## MnCrVO6 (P2_1)
r²SCAN+U results
E_form: -2.1 eV atom⁻¹

## TaFe2Ru9Ga2Al4(110) slab (C2/m)
DFT (r2SCAN) results
γ_surf: 2.3 J/m2

## InCrTe2(0001) slab (P-3m1)
DFT (r2SCAN) results
γ_surf: 0.1 J/m2

## Mg8Ti4O7N5 (C2/m)
DFT (r2SCAN) results
E_form: -2.5 eV atom⁻¹

## FeIr (Pm-3m)
DFT (r2SCAN) results
cell volume per atom: 13 Å³/atom

## vanadium antimonate (I4_1/a)
DFT (r2SCAN) results
net magnetization: 0.0 Bohr magnetons per atom

## AgCdTiNbO6(01-15) slab (R3)
DFT (r2SCAN) results
remark: may be polar
γ_surf: 1.4 J/m2

## MgIr2S4 (Fd-3m)
DD-r²SCANH with spin-orbit coupling results
calculated bandgap energy: 2.1 eV

## SnBi3Sb6 (R3m)
r²SCAN+rVV10 results
cell volume per atom: 32 Å³/atom

## AgMg2AlTe4 (I-4)
r²SCAN+rVV10 results
mass density: 4.53 g/cm^3
formation energy with respect to competing phases: 13 meV/atom
crystal binding energy relative to isolated atoms: 3.27 eV atom⁻¹

## Mg2CdS3 (Cmc2_1)
hybrid DFT (HSE06) results
calculated bandgap energy: 3.7 eV

## KSmO2 (I4_1/amd)
r²SCAN+rVV10 results
mass density: 5.64 g/cm^3
formation energy with respect to competing phases: 150 meV/atom
expt.: KSmO2 (α-NaFeO2 type, R-3m): density = 5.45 g/cm³ (X-ray density)

## BePtS2 (P4_2/mmc)
DFT (r2SCAN) results
E_form: -0.8 eV atom⁻¹

## Ge5P6Se5 (Pm)
r²SCAN+rVV10 results
cell volume per atom: 23 Å³/atom

## NaBi3 (Pm-3m)
DFT (PBEsol) results
ω_log: 4.8 meV
λ_L (clean limit): 45 nm
clean-limit coherence length: 57 nm
Fermi-surface variation of the superconducting energy gap Δ: 26 %
λ_ep⟨(ħω)²⟩: 52 meV²

## HgZnSi2As4 (I-4)
HSEsol results
optical dielectric constant: 11.79
min. optical phonon freq. (Γ point): 52 cm-1
highest phonon frequency at Γ with the non-analytical term correction: 419 cm-1

## SrPbHg6Ti8O24(02-21) slab (R-3)
DFT (r2SCAN) results
γ_surf: 1.1 J/m2

## Zr4InB7 (P-3m1)
DFT (PBEsol) results
cell volume per atom: 12 Å³/atom

## alpha-germanium monosulfide, carriers: electrons, per-atom: 0.1
DFT (r2SCAN) results
r2SCAN-calculated critical temperature for superconductivity at an electron doping level of 0.1 per atom: 15.9 K
r2SCAN-based critical temperature for superconductivity in anisotropic theory under n-type doping of 0.1 electrons per atom: 16.4 K
EPC constant λ at an n-type doping level of 0.1 electrons/atom (r2SCAN): 1.50
r2SCAN logarithmically averaged phonon energy ħω_log with 0.1 added electrons per atom: 10.7 meV

## K3Bi3Ti4V2O18 (P2)
DFT (r2SCAN) results
cell volume per atom: 13 Å³/atom

## β-germanium tetrabromide
r²SCAN+rVV10 results
cell volume per atom: 33 Å³/atom
expt.: volume = 34.68 Å³/atom (93 K, diffraction)

## SnBrF (Pnma)
DFT (r2SCAN) results
shear modulus: 9 GPa
modulus of elasticity: 23 GPa

## AuAlTe2 (I-42d)
DFT (r2SCAN) results
cell volume per atom: 30 Å³/atom

## ScCuSn (F-43m)
hybrid DFT (HSE06) results
cell volume per atom: 20 Å³/atom